Calculated properties

IrCo2 in C2/c, -2.25% biaxial strain in the (001) plane, other dimensions held; DFT-PBE (remark: doubtful); net moment 0.99 μB per atom
ordered In₀.₅Al₀.₅Sb in P4̄m2; WC (remark: without LO-TO splitting); top optical phonon 308 cm⁻¹
Cd2SSe in P4/nmm; DFT (r2SCAN) (remark: doubtful: it includes the strain energy of another functional's geometry); energy of formation -0.69 eV per atom
VNbN₂ in P3m1, at 10 GPa; MACE-MPA-0 (machine-learned potential); volume 11.0 Å³ per atom
rutile NbO₂, at 12 GPa; optB88-vdW; calculated band gap 0.00 eV [experimental value: NbO2 (I41/a) at ambient pressure: band gap 0.88 eV]
MgS2 in R-3m, started as C2/m; PBE0; calculated band gap 2.75 eV
Ni in I4/mmm; DFT-PBEsol; density of states within about 0.2 eV of the Fermi level 1.392 states/eV per atom; mean Fermi velocity 3.231 10⁵ m/s; spin polarisation near the Fermi level -66.97 %; largest spin moment on one atom 0.630 μB [experimental value: Ni (fcc, Fm-3m): ordered moment 0.6 μB (for Ni, 0 K, neutron diffraction)]
orthorhombic GeS; rVV10; volume 22.2 Å³ per atom [experimental value: volume 20.48 Å³/atom (diffraction)]
ZrSn2PtS8 in C2/m; DFT (r2SCAN); energy of formation -0.76 eV per atom
ordered Cd₀.₅Zn₀.₅S₀.₇₅Se₀.₂₅ in P3m1; DFT-PBEsol; lattice constant a 3.983 Å; lattice constant c 26.38 Å; density 4.864 g/cm³; mean distance to the nearest neighbour 2.400 Å; shortest distance from S to its first shell of neighbours 2.305 Å; longest distance from S to its first shell of neighbours 2.503 Å
ordered PtGe₀.₂₅Si₀.₇₅ in Pm; DFT-PBEsol; density of states within about 0.2 eV of the Fermi level 0.236 states/eV per atom
Rb₂KCrF₆ in Fm3̄m; revPBE; net moment 0.30 μB per atom